crystal  symmetry  system  method  remark  result  expt.
MnSbSiO8  C222_1  -  r2SCAN+rVV10  -  crystal density 3.34 g/cm^3; E_hull (compound itself excluded from the hull) 196 meV/atom; cohesive energy per atom 4.77 eV atom⁻¹  -
CaSrBaH4Br2  P4/nmm  -  r2SCAN+U ΔSCF, scaled to measurement  -  estimated lowest 4f→5d absorption energy of Ce³⁺ 1.80 eV  -
CaSrBaH2S2  I4mm  -  r²SCAN  -  electronic part of the relative permittivity at the r²SCAN level 4.15  -
MoLi2O4  Fd-3m  -  r2SCAN+U  -  heat of formation -2.23 eV atom⁻¹  MoLi2O4 (R-3): formation enthalpy = -1520 kJ/mol, or -2.251 eV/atom (298.15 K, National Bureau of Standards evaluation of thermochemical measurements)
SnTeO4F2  P-421m  -  HSE06  -  theoretical band gap 3.38 eV  -
Ca2Ge3O8  C2/m  -  r²SCAN  -  magnetization M 0.00 μ_B/atom  -
Sr2MnGe3P6O24  P-1  -  r2SCANh  the magnetic order is undecided  largest atomic magnetic moment 4.28 μB; Js 0.14 T; min(E_non-FM) − EFM 0.0 meV per magnetic atom  -
L11 CuNi(01-12) slab  R-3m  -  r²SCAN  -  E_vac − EF 4.87 eV  -
AuHgLaCaO4  P2/m  -  HSE06  -  theoretical direct gap Eg^dir 3.57 eV; theoretical band-gap energy (incl. SOC) 3.29 eV  -
GaZrSc2  Pnma  -  r²SCAN  -  crystal density 4.66 g/cm^3; E_hull (compound itself excluded from the hull) 95 meV/atom; cohesive energy per atom 4.46 eV atom⁻¹; DOS(EF) 0.76 per eV per atom  -
InGaN2  Pna21  -  r²SCAN  -  shear modulus of elasticity 80 GPa; tensile modulus 208 GPa  -
Ca9As2S6(2-1-11) slab  P-31m  -  r²SCAN  may be polar  surface energy σ 0.69 J/m^2  -
Sc9Sb3N8  P3m1  -  r²SCAN  -  heat of formation -1.79 eV atom⁻¹  -
HgSO4  Pmn2_1  -  HSE06  -  heat of formation -1.07 eV atom⁻¹  formation enthalpy = -166.6 kcal/mol (291 K)
Ga5La3O12  P1  -  r²SCAN  -  magnetization M 0.00 μ_B/atom  -
Cr2GeO6  Pnma  -  r²SCAN  -  bulk modulus 136 GPa  -
RuZr6O  P-1  -  r²SCAN  -  bulk modulus 129 GPa  -
Ca2Y3Ni10Al2  Imm2  -  r²SCAN  -  magnetization M 0.00 μ_B/atom  -
AgSr2O3(1 1 2) slab  Immm  -  r²SCAN  -  surface energy σ 0.86 J/m^2  -
K3Co5O10  C2221  (010) surface  r2SCAN+U+rVV10  -  surface energy σ 1.45 J/m^2  -
Ga15La8SbO36  Cm  -  HSE06  -  magnetization M 0.00 μ_B/atom  -
Ti4C3N(1 0 0) slab  I4/mmm  slab: large  the study of adsorption in BEEF-vdW (on RPBE's structures)  -  BEEF-vdW error estimate for E_ads(H) 0.11 eV  -
PbHf2N  P6_3/mmc  -  r²SCAN  -  bulk modulus 145 GPa  -
Zn4Sb2Te3(1 0 3) slab  I4_1/amd  -  r2SCAN+rVV10  -  E_vac − EF 4.95 eV  -